First-principles data

| formula | space group | functional | V/N [Å3/atom] | expt. |
|---|---|---|---|---|
| N<sub>10</sub>Si<sub>2</sub>Ta<sub>2</sub>Ti<sub>5</sub> | P-3m1 | GGA-PBEsol | 9.9 | - |
| AlI<sub>6</sub>LiNi | R3 | r²SCAN | 33.4 | - |
| ScWO4 | Cmmm | r2SCAN+U | 11.7 | - |
| antifluorite lithium sulfide | - | r²SCAN | 15.3 | volume 15.62 Å³/atom (diffraction) |
| Ga<sub>3</sub>Nb | I4/mmm | r²SCAN | 15.7 | volume 15.65 Å³/atom (293 K, diffraction) |
| FInRa<sub>2</sub>Sb<sub>2</sub> | P2<sub>1</sub>2<sub>1</sub>2<sub>1</sub> | r2SCAN+rVV10 | 33.5 | - |
| Li<sub>3</sub>SbSe<sub>4</sub> | Pna2<sub>1</sub> | r2SCAN+rVV10 | 24.7 | - |
| ordered Ta<sub>2</sub>Se<sub>0.5</sub>S<sub>0.5</sub> | P4/nmm | r2SCAN+D4 | 18.1 | - |
| As<sub>3</sub>Cr<sub>4</sub>STi | C2/m | GGA-PBEsol | 13.9 | - |
| CdI | P-3m1 | r2SCAN+rVV10 | 37.1 | - |
| KBaBiWO6 | P21/m | r²SCAN | 15.8 | - |
| Cu<sub>2</sub>O<sub>3</sub>Si | Immm | r²SCAN | 16.8 | - |
| hexagonal antiperovskite Ba3SbN | P63/mmc | r²SCAN | 33.3 | - |
| CsCuNd<sub>2</sub>SSe<sub>3</sub> | Cmcm | HSE | 28.5 | - |
| ordered RuGe<sub>0.25</sub>Si<sub>0.75</sub> | R3 | r²SCAN | 13.3 | - |
| NaSr2La5Zn16Al8 | P4/mmm | r2SCAN+rVV10 | 21.0 | - |
| Na21Sr2O(CN2)11(NH2) | Cm | r2SCAN+rVV10 | 12.9 | - |
| SbSn<sub>2</sub>TeZr<sub>2</sub> | P4/nmm | r2SCAN+rVV10 | 24.0 | - |
| Be3WN4 | I-42m | r2SCAN+rVV10 | 8.9 | - |
| Si5O4Se6 | I-4 | r²SCAN | 27.9 | - |
| CaGeO<sub>7</sub>Sn<sub>2</sub> | Cmcm | HSEsol | 11.0 | - |
| K2CeHgF8 | P4/n | r²SCAN | 16.2 | - |
| Lu<sub>2</sub>N<sub>8</sub>Y<sub>2</sub>Zr<sub>3</sub> | P4<sub>1</sub>2<sub>1</sub>2 | HSE | 13.9 | - |
| O<sub>30</sub>PoW<sub>9</sub> | P-1 | r2SCAN+U | 13.2 | - |